First-principles data

We ran r2SCAN+rVV10 on orthorhombic RbGe₃As₃ (Pnma) and found that its rigidity modulus is 19 GPa and its Young's modulus E is 45 GPa.
When tetragonal Zr₄IrGa (I422) is calculated with r2SCAN, the rigidity modulus is 42 GPa and the Young's modulus E is 113 GPa.
We ran r2SCAN+U on monoclinic Pb₂Ti₃O₈ (C2/m) and found that its rigidity modulus is 38 GPa and its Young's modulus E is 98 GPa.
We ran r2SCAN on hexagonal CoRu₃ (P-6m2) and found that its rigidity modulus is 161 GPa and its Young's modulus E is 408 GPa.
When triclinic Bi₃V₁₆O₃₂ (P1) is calculated with r2SCAN+U, the rigidity modulus is 64 GPa and the Young's modulus E is 169 GPa.
When tetragonal HgBeTe₂ (I-42d) is calculated with r2SCAN, the rigidity modulus is 25 GPa and the Young's modulus E is 64 GPa.
We ran r2SCAN on L12 ScAl₃ (Pm-3m) and found that its rigidity modulus is 80 GPa and its Young's modulus E is 186 GPa. In the lab, it shows a shear modulus of 68 GPa (L1_2, 298 K) and a Young's modulus of 166 GPa (295 K).
We ran r2SCAN on tetragonal Fe₃Co₄Si (I4/mmm) and found that its rigidity modulus is 122 GPa and its Young's modulus E is 306 GPa.
We ran r2SCAN on tetragonal Cs₃Te₂₂ (I4/m) and found that its rigidity modulus is 9 GPa and its Young's modulus E is 22 GPa.
When NaSr2 (P4/nmm) is calculated with r2SCAN, the rigidity modulus is 7 GPa and the Young's modulus E is 17 GPa.
We ran r2SCAN+U on LiV3O3F7 (P1) and found that its rigidity modulus is 41 GPa and its Young's modulus E is 94 GPa.
We ran r2SCAN+U on monoclinic Sc₂V₂O₇ (C2/m) and found that its rigidity modulus is 54 GPa and its Young's modulus E is 146 GPa.
We ran r2SCAN+U on SrMn2F6 (Pnma) and found that its rigidity modulus is 27 GPa and its Young's modulus E is 73 GPa.
We ran r2SCAN+rVV10 on trigonal SbTe (P-3m1) and found that its rigidity modulus is 21.5 GPa and its Young's modulus E is 53 GPa.
We ran r2SCAN+rVV10 on tetragonal ordered InSb₀.₅P₀.₅ (I-42d) and found that its rigidity modulus is 28 GPa and its Young's modulus E is 71 GPa.
We ran r2SCAN on Tl4GeS4 (Cc) and found that its rigidity modulus is 6 GPa and its Young's modulus E is 15 GPa.
When Zn2TeO5 (C2/c) is calculated with r2SCAN, the rigidity modulus is 46 GPa and the Young's modulus E is 125 GPa.
We ran r2SCAN on orthorhombic Si₂BP (Pmm2) and found that its rigidity modulus is 99 GPa and its Young's modulus E is 233 GPa.
We ran r2SCAN+rVV10 on Co3Ni (Pm-3m) and found that its rigidity modulus is 92 GPa and its Young's modulus E is 243 GPa.
When SrV2H6 (P6/mmm) is calculated with r2SCAN, the rigidity modulus is 37 GPa and the Young's modulus E is 90 GPa.
We ran r2SCAN on La5AgS8 (I-4) and found that its rigidity modulus is 29 GPa and its Young's modulus E is 75.4 GPa.
When rhombohedral Ca₃N₂ (R-3c) is calculated with r2SCAN, the rigidity modulus is 41 GPa and the Young's modulus E is 105 GPa.
When orthorhombic CaNi₄O₆ (Cmcm) is calculated with r2SCAN, the rigidity modulus is 77 GPa and the Young's modulus E is 203 GPa.
When orthorhombic Fe₁₃Ga₃ (Amm2) is calculated with r2SCAN, the rigidity modulus is 64 GPa and the Young's modulus E is 168 GPa.